Simulation summary

r2SCAN+U run on Na3Ni2O5 [P21/m] finished: enthalpy of formation = -1.3 eV atom⁻¹
r²SCAN run on Y3Co2Si3 [Cmcm], no spin finished: calculated Eg = 0.0 eV
HSE06 run on NaTlPbO2 [C2/m] finished: calculated Eg (direct) = 2.20 eV
r2SCAN+U run on Li2NiO3 [C2/m] finished: enthalpy of formation = -1.6 eV atom⁻¹
r2SCAN+U run on K3MnO4 [I-42m] finished: volume per atom = 18 Å3/atom
r²SCAN run on NaTlS2 [R-3m] finished: net spin moment = 0.0 μB per atom
r2SCAN+rVV10 run on RbVBr3 [C2221] finished: density = 4.29 g/cm³, formation energy ΔEcp relative to the most competing phases = 33 meV atom⁻¹, cohesive energy = 3.62 eV atom⁻¹
GGA-PBE run on Mg6MnVS8 [Fm-3m] finished: max. atomic moment = 4.20 Bohr magnetons, magnetization = 0.00 T, energy of the lowest non-ferromagnetic order relative to the ferromagnetic state = -23 meV per magnetic atom
HSE06 run on K2CuF4 [I4/mmm] finished: calculated Eg (direct) = 3.74 eV
a learned potential, on a structure that the potential relaxed and DFT didn't run on Mg3Ni4Ge4 [Immm] finished: MLIP-relaxed volume (no DFT relaxation) = 14.85 Å3/atom, MLIP formation energy (MLIP-relaxed structure, no DFT relaxation) = -0.305 eV atom⁻¹, energy relative to competing phases from a machine-learning potential, on a geometry optimized with the potential but not with DFT = 66 meV atom⁻¹
r2SCANh run on ordered Ga0.8Al0.2N [I-4] finished: calculated Eg = 3.5 eV [expt.: Ga0.8Al0.2N (alloy, wurtzite, P63mc): band gap 3.88 eV (film, 295 K, optical transmission)]
GGA-PBE run on Ce2PtIn8 [P4/mmm] finished: volume per atom = 25 Å3/atom
r2SCAN+rVV10 run on orthorhombic MnCoSi [Pnma] finished: density = 6.61 g/cm³, formation energy ΔEcp relative to the most competing phases = -4 meV atom⁻¹, cohesive energy = 4.90 eV atom⁻¹, D(EF) = 0.23 per eV per atom
GGA-PBE run on LuAg4 [I4/m] finished: volume per atom = 19 Å3/atom [expt.: volume 18.50 Å³/atom (diffraction)]
PBEsol+U+V (U and V by linear response) run on CoFeO(PO4) [C2/c], element: Co finished: largest magnetic moment on any atom calculated with PBEsol+U+V = 3.90 Bohr magnetons
r2SCAN+rVV10 run on KFeS2 [C2/c] finished: density = 2.74 g/cm³, formation energy ΔEcp relative to the most competing phases = -45 meV atom⁻¹, cohesive energy = 4.03 eV atom⁻¹ [expt.: density 2.563 g/cm³]
r²SCAN run on V4Zn2O [P4/mmm] finished: incompressibility = 117 GPa
r²SCAN run on Nb2Rh2GaSb [I-42d] finished: net spin moment = 0.0 μB per atom
r²SCAN run on CaIrO4 [P21/c] finished: max. atomic moment = 0.86 Bohr magnetons, magnetization = 0.00 T, energy of the lowest non-ferromagnetic order relative to the ferromagnetic state = -63 meV per magnetic atom
r²SCAN run on PbRuO3 [Imma] finished: net spin moment = 0.4 μB per atom
HSEsol run on Cs2PbF6 [P-3m1] finished: calculated Eg (direct) = 6.02 eV, density = 5.56 g/cm³, formation energy ΔEcp relative to the most competing phases = -65 meV atom⁻¹
GGA-PBE run on Mg5Ti3Ni2 [P4/mmm] finished: density = 3.46 g/cm³, formation energy ΔEcp relative to the most competing phases = 82 meV atom⁻¹, cohesive energy = 3.38 eV atom⁻¹, D(EF) = 0.82 per eV per atom
r²SCAN run on Ra4SrUO8 [P-1] finished: density = 7.97 g/cm³, formation energy ΔEcp relative to the most competing phases = 15 meV atom⁻¹, cohesive energy = 5.61 eV atom⁻¹
HSE06 run on Na2PtBr6 [R-3] finished: calculated Eg (direct) = 2.80 eV